Computed values

According to r2SCAN, the (100) surface of Ti6Co7Al16 in Fm-3m has a surface energy of 2.2 J/m². According to r2SCAN, the (201) surface of Nb$_{6}$AlSn intermetallic in Pm$\bar{3}$, cubic has a work function of 4.0 eV. At the r2SCAN level, KGeIO6 in P312 shows a density of 4.21 g/cm³, an energy above competing phases of -8 meV/atom and a cohesive energy of 3.72 eV/atom. According to r2SCAN, the (102) surface of FeRh$_{5}$Ga$_{4}$ intermetallic in P4/mmm, tetragonal has a surface energy of 2.0 J/m². According to r2SCAN+U+rVV10, SrCuO$_{2}$(O$_{2}$) in P$\bar{1}$, triclinic has a density of 4.59 g/cm³ and an energy above competing phases of 72 meV/atom. According to r2SCAN, Na$_{5}$P$_{3}$O$_{10}$·6H$_{2}$O in P$\bar{1}$, triclinic has a bulk modulus of 36 GPa. At the HSE06 level, the barium magnesium telluride BaMgTe$_{2}$ in Pnma, orthorhombic shows a calculated band gap of 1.9 eV. When AsS (P21/c) is measured, the volume is 24.90 Å³/atom (296 K, diffraction). At the r2SCAN+rVV10 level, AsS in Pbcn, orthorhombic shows a volume of 22 Å³ per atom. At the r2SCAN+rVV10 level, FeTe in Cmme shows an exfoliation energy of 21.0 meV/Å² and an exfoliation energy without the dispersion term of 5.45 meV/Å². According to r2SCAN, TbAuIn$_{2}$ intermetallic in Cmcm, orthorhombic (remark: 4f moments left out) has a net moment of 0.0 μB per atom. According to r2SCAN, Sc$_{5}$TeSe$_{4}$ in Immm, orthorhombic has an energy of formation of -1.7 eV per atom. Experiment gives ZrO2 (Fm-3m) a band gap of 5.8 eV (cubic fluorite, indirect). Experiment gives ZrO2 (monoclinic, P21/c) a smallest direct gap of 5.3 eV (electron energy loss spectroscopy). At the HSE06 level, fluorite ZrO$_{2}$ shows a calculated least direct gap of 5.40 eV and a calculated band gap with spin-orbit coupling of 5.00 eV. According to r2SCAN+rVV10, the (010) surface of calcium tin oxide CaSn$_{2}$O$_{3}$ in Pnma, orthorhombic has a surface energy of 0.2 J/m². At the r2SCAN level, Hf$_{3}$Co$_{2}$In$_{3}$ intermetallic in P$\bar{6}$2m, hexagonal shows an elongation of the equilibrium shape of 1.12, a flatness of the equilibrium shape of 1, a share of the equilibrium shape on its main form of face of 44 %, a mean surface energy of the equilibrium shape of 1.634 J/m², a formation energy of a 5 nm particle of -0.099 eV per atom and a sphericity of the equilibrium shape of 0.95. At the r2SCAN level, Ag8Cd15Al8IrO32 in I-4 shows a bulk modulus of 91 GPa. According to r2SCAN, tau-boride V$_{2}$Co$_{21}$B$_{6}$ has a bulk modulus of 233 GPa.